Calculations on the (11-20) facet of Ga2NAs (P3m1) (3.6 Å film) with PET-OMAD-S (machine-learned potential) yield a surface energy of 0.2 J/m^2.
Calculations on a silver atom occupying a zinc lattice site in Cd3ZnS3Se (Pm) (1 in 4) with DFT (PBEsol) yield a lattice parameter a of 6.720 Å, a length of lattice vector b of 4.099 Å, a lattice parameter c of 7.082 Å, a doped-site bond distance d_avg, averaged over the 4 nearest neighbours of 2.523 Å and a volumetric strain based on volume per atom of 0.754 %.
With DFT (PBEsol), we obtain for a neutral N interstitial in HfTiN2 (P4/mmm) (32-atom cell, from the pure elements) a defect formation energy of 2.3 eV.
Calculations on Sc5GaN6 (P4/mmm) with DFT (PBEsol) yield a lattice parameter a of 3.147 Å and a lattice parameter c of 13.27 Å.
With HSE06@PBE, we obtain for Cd3SeTe2 (P3m1) a theoretical widest gap in the density of states around EF of 0.887 eV and a theoretical highest occupied to lowest unoccupied eigenvalue gap of 0.887 eV.
With DFT (PBEsol), we obtain for antifluorite Li2Te (Fm-3m) a volume of 22 Å3/atom. Experimentally, it has a volume of 22.93 Å³/atom (diffraction).
Calculations on a tin atom occupying a titanium lattice site (site 2 of 2) in ordered Hf0.25Ti0.75N (R-3m) (1 in 12) with DFT (PBE) yield an energy of substitution of 6.9 eV.
Calculations on ordered Mg0.5Cd0.5Cl2 (C2/m) with r2SCAN meta-GGA (remark: doubtful: it includes the strain energy of another functional's geometry) yield a formation energy from the elements of -1.7 eV per atom.
Calculations on a neutral magnesium interstitial in MgTiO3 (P-1) (30-atom cell, from the pure elements) with DFT-LDA (remark: doubtful: it includes the strain energy of another functional's geometry) yield a defect formation energy of 1.4 eV.
Calculations on a 2D sheet of Janus SnSSe (P3m1) (4 layers) with PBE+D3 (remark: doubtful) yield an ionization energy of 6.3 eV.
With PET-OMat-S (machine-learned potential), we obtain for a 2D sheet of Sb3AsN4 an enthalpy of mixing from the two-dimensional end members AsN and SbN of the same structure type of 6.685 meV atom⁻¹.
With PBE+D3(BJ), we obtain for Pb3Sn2GeP6 (P31m) a CBM effective mass of 0.32 m0.